Crystal, Space group, System, Theory, V/N [Å³ per atom], observed
Ba2ScTeO6, Fm-3m, -, r²SCAN, 14, -
magnesium pyrovanadate, "P2_1/c, #14", -, r²SCAN, 12, Mg2V2O7 (P-1): volume 12.13 Å³/atom (diffraction)
TiVO4, P21/m, -, r2SCAN+rVV10, 11, -
Nb2LaCsO7, "Pmc2_1, #26", -, HSE06, 16, "Nb2LaCsO7 (P4/mmm): volume 15.49 Å³/atom (296 K, diffraction)"
Ga15In16Si2P31, "Pm, #6", -, r2SCANh, 23, -
Zr2ScBa2N3, "P4/nmm, #129", -, r²SCAN, 27, -
Sn2HfO6, "Pmmm, #47", -, r²SCAN, 12, -
Sc2Zr3H4S2, I4/mmm, -, r²SCAN, 14, -
SnAlPt8Ge6, "Pm, #6", -, OFR2, 17, -
CsRbLiGaAs2, Pbcm, -, HSE06+D3, 26, -
TcMn15N16, "Im-3m, #229", -, r²SCAN, 9, -
Au4NbTa2, "I4/mmm, #139", -, r²SCAN, 18, -
ZrTaN, P4/nmm, no spin, r²SCAN, 14, -
Zn2Ni20MoB6, "Imm2, #44", -, r²SCAN, 10, -
BiBa3O5, "C2/m, #12", -, r²SCAN, 20, -
In4HgTe3, "P2/c, #13", -, r2SCAN+rVV10, 29, -
MgAs2O6, P42/mnm, -, r²SCAN, 9, -
Cs6TlPb5Br18, P-1, -, r2SCAN+rVV10, 39, -
Tl2VO4(AsO4), I-4m2, -, r2SCAN+rVV10, 13, -
TaZr3N4, "P4/mmm, #123", -, r²SCAN, 12, -
Rh2ZnGe, Fm-3m, -, r²SCAN, 13, -
Al2TmGe2, "P-3m1, #164", -, r²SCAN, 20, -
GaCo7Zr4, "R-3m, #166", -, r²SCAN, 14, -
Sn2Sb, "R-3m, #166", -, rev-vdW-DF2, 30, -